First-principles data

| crystal | space group | system | measured | theory | theoretical band gap [eV] |
|---|---|---|---|---|---|
| K3TeF | Pm-3m, cubic | - | - | GW (G0W0@LDA) | 3.90 |
| Rb2LiAsF6 | Fm-3m, cubic | under uniaxial strain of -2.4% in the [001] direction | - | r2SCAN meta-GGA | 4.94 |
| Ti-Co-Pt compound Ti6CoPt | I4/mmm, tetragonal | +2% equibiaxial strain in (001), other strain components zero | - | r2SCAN meta-GGA | 0.00 |
| magnesium metagermanate | P2_1/m, monoclinic | under an applied pressure of 3 GPa | MgGeO3 (Pbca) at ambient pressure: optical gap 5.68 eV (polycrystal, 295 K, diffuse reflectance) | HSE06+D3 | 5.23 |